## Sn2SeS (space group C2/m)
r2SCAN meta-GGA results
remark: without LO-TO splitting
maximum zone-center phonon frequency (no LO-TO splitting): 191 cm⁻¹

## rhombohedral GaInP₂ (space group R3m, No. 160)
r2SCAN meta-GGA results
remark: without LO-TO splitting
maximum zone-center phonon frequency (no LO-TO splitting): 372 cm⁻¹
experiment: GaInP2 (alloy, F-43m): highest zone-centre phonon 372 cm⁻¹ (infrared transmission)

## tetragonal Ga₃ZnBa (space group I4mm, No. 107)
HSE06 hybrid DFT results
remark: without LO-TO splitting
maximum zone-center phonon frequency (no LO-TO splitting): 181 cm⁻¹

## hexagonal ZrScN (space group P-6m2, No. 187)
HSE06 hybrid DFT results
remark: without LO-TO splitting
maximum zone-center phonon frequency (no LO-TO splitting): 568 cm⁻¹

## cubic TlLi₂P (space group Fm-3m, No. 225)
GGA-PBEsol results
remark: without LO-TO splitting
maximum zone-center phonon frequency (no LO-TO splitting): 284 cm⁻¹

## orthorhombic PdRb₂O₂ (space group Cmc2₁, No. 36), in the unit cell of K₂PdO₂
GGA-PBEsol results
remark: without LO-TO splitting
maximum zone-center phonon frequency (no LO-TO splitting): 557 cm⁻¹

## monoclinic MgNaRbO₂ (space group C2/c, No. 15), (001) biaxial strain, ε∥ = +3%, ε⊥ = 0
GGA-PBEsol results
remark: without LO-TO splitting
maximum zone-center phonon frequency (no LO-TO splitting): 515 cm⁻¹

## orthorhombic CoPS (space group Pmn2₁, No. 31), uniaxial [100] strain of -1%
r2SCAN meta-GGA results
remark: without LO-TO splitting
maximum zone-center phonon frequency (no LO-TO splitting): 471 cm⁻¹

## rhombohedral LiKSe₆At₂ (space group R3, No. 146)
r2SCAN meta-GGA results
remark: without LO-TO splitting
maximum zone-center phonon frequency (no LO-TO splitting): 351 cm⁻¹

## tetragonal Co₃Ni₂Rh (space group P4/mmm, No. 123)
MACE-MPA-0 (machine-learned potential) results
remark: without LO-TO splitting
maximum zone-center phonon frequency (no LO-TO splitting): 241 cm⁻¹

## orthorhombic GaInO₃ (space group Cmc2₁, No. 36), uniaxial [100] strain of -0.75%
r²SCAN+D3(BJ) results
remark: without LO-TO splitting
maximum zone-center phonon frequency (no LO-TO splitting): 729 cm⁻¹

## tetragonal Bi₂AlGa (space group I-42d, No. 122)
PET-OMat-S (machine-learned potential) results
remark: without LO-TO splitting
maximum zone-center phonon frequency (no LO-TO splitting): 269 cm⁻¹

## cubic SbRh₃ (space group Pm-3m, No. 221), biaxial ε∥ = -1.2%, (001) plane
DFT-LDA results
remark: without LO-TO splitting
maximum zone-center phonon frequency (no LO-TO splitting): 247 cm⁻¹

## tetragonal AgHf₅ (space group P4/mmm, No. 123)
HISS results
remark: without LO-TO splitting
maximum zone-center phonon frequency (no LO-TO splitting): 149 cm⁻¹

## tetragonal Al₂GaInSb₄ (space group P-4m2, No. 115)
GGA-PBEsol results
remark: without LO-TO splitting
maximum zone-center phonon frequency (no LO-TO splitting): 323 cm⁻¹

## cubic GaCo₄Y (space group F-43m, No. 216)
PET-OMat-S (machine-learned potential) results
remark: without LO-TO splitting
maximum zone-center phonon frequency (no LO-TO splitting): 298 cm⁻¹

## tetragonal LaPtGe₂Al (space group I4mm, No. 107), in the unit cell of LaPtGe₂Si
HSE06 hybrid DFT results
remark: without LO-TO splitting
maximum zone-center phonon frequency (no LO-TO splitting): 367 cm⁻¹

## trigonal VBaPO₆ (space group P312, No. 149)
r²SCAN+D3(BJ) results
remark: without LO-TO splitting
maximum zone-center phonon frequency (no LO-TO splitting): 791 cm⁻¹

## orthorhombic SnCa₂O₄ (space group Pbam, No. 55), biaxial ε∥ = +1.5%, (001) plane
PET-MAD-S 1.6 (machine-learned potential) results
remark: without LO-TO splitting
maximum zone-center phonon frequency (no LO-TO splitting): 593 cm⁻¹

## MgYAu2 (space group Fm-3m)
PET-OMAD-S (machine-learned potential) results
remark: without LO-TO splitting
maximum zone-center phonon frequency (no LO-TO splitting): 216 cm⁻¹

## GaSF (space group R3m), at 2 GPa
r²SCAN+D3(BJ) results
remark: without LO-TO splitting
maximum zone-center phonon frequency (no LO-TO splitting): 648 cm⁻¹

## tetragonal Li₄Cs₂Br₅Cl (space group I-42m, No. 121), under 1.5 GPa pressure
DFT-LDA results
remark: without LO-TO splitting
maximum zone-center phonon frequency (no LO-TO splitting): 457 cm⁻¹

## hexagonal CoCN₂ (space group P6₃/mmc, No. 194)
HSE06 hybrid DFT results
remark: without LO-TO splitting
maximum zone-center phonon frequency (no LO-TO splitting): 2047 cm⁻¹

## monoclinic AlInBAs₃ (space group Cm, No. 8)
GGA-PBEsol results
remark: without LO-TO splitting
maximum zone-center phonon frequency (no LO-TO splitting): 600 cm⁻¹